Calculated properties

formula & symmetry & system & theory & remark & result & observed \\
\hline
monoclinic BaLaF5 & C2/c & - & DD-RSH-CAM with spin-orbit coupling & - & calculated bandgap energy 12.61 eV & - \\
monoclinic BaZn2(PO4)2 & P21/c & - & DFT (r2SCAN) & - & K_0 62 GPa & - \\
triclinic MgFeVMo3O14 & P1 & - & HSE06, on the structure from r2SCAN+U, of the electrons alone, at long wavelengths & - & real part of the refractive index 1.894; Δn 0.154 & - \\
AgCuZnGeTe4 & I-4 & carriers: electrons & HSE06 with spin-orbit coupling where it matters, over all directions & - & effective mass of electrons 0.28 m_e & - \\
NiGaW2O8 & Pc & - & r2SCAN+U & - & MFP above which phonons contribute half of κ_L at 300 K from the Boltzmann transport equation with r²SCAN+U 44.8 nm; r2SCAN+U BTE 4ph share of heat-carrying phonon scattering at T = 300 K 4.1 % & - \\
pašavaite (Pd3Pb2Te2) & - & - & r2SCAN+rVV10 & - & atomic volume 23.6 Å^3/atom & volume = 23.04 Å³/atom (diffraction) \\
orthorhombic TaSe5 & Cmcm & - & r2SCAN+D4 & - & smallest unscreened plasma frequency for any polarisation direction 0.62 eV; largest principal plasma frequency 4.54 eV; plasma frequency along the a axis 3.97 eV; b-axis plasma frequency 0.62 eV; plasma frequency along the c axis 4.54 eV; √⟨v_F²⟩ 7.28 10⁵ m/s & - \\
tetragonal Ta2W & I4/mmm & - & r2SCAN, for the best-conducting or the mean polarisation & above a zero of ε1 at 1.71 eV that is too damped to count & E_pl of the lowest plasmon mode (best-conducting or average polarization) 23.47 eV & - \\